Simulation summary

The (001) facet of monoclinic ordered Ge₀.₄Si₀.₆ (space group C2/m) (16.0 Å film, hydrogen-capped) was studied in PBE0@PBE, where its theoretical E_gap equals 2.16 eV.

The (001) facet of monoclinic zirconia (space group P2₁/c) (8.0 Å film) was studied in HSE06@PBE, where its theoretical E_gap equals 5.84 eV. In the lab, bulk ZrO2 (P21/c) shows a band gap of 5.5 eV.

A two-dimensional structure of orthorhombic PbSnO₂ (space group Pmm2) (1 layer) was studied in DFT (LDA), where its theoretical E_gap equals 2.30 eV.

The (10-10) surface of wurtzite AlP (space group P63mc) (10.0 Å film) was studied in hybrid DFT (HSE06), where its theoretical E_gap equals 2.59 eV. When bulk AlP (zincblende, F-43m) is measured, the band gap is 2.43 eV (300 K, indirect).

Within hybrid DFT (HSE06), the (110) facet of half-Heusler YAuSn (space group F4̄3m) (4.7 Å film) is found to have a theoretical E_gap of 0.71 eV.

Within DFT-PBE, orthorhombic VPd₃Ni₂Si₃ (space group Amm2) is found to have a theoretical E_gap of 0.00 eV.

Within HSEsol, 4H diamond (carbon) (space group P6₃/mmc) is found to have a theoretical E_gap of 5.65 eV. Measurements on C (diamond) find a band gap of 5.47 eV (near room temperature).

The (110) facet of chalcopyrite silver indium selenide (space group I4̄2d) (8.8 Å film) was studied in HSEsol, where its theoretical E_gap equals 1.92 eV. When bulk AgInSe2 (I-42d) is measured, the band gap is 1.18 eV.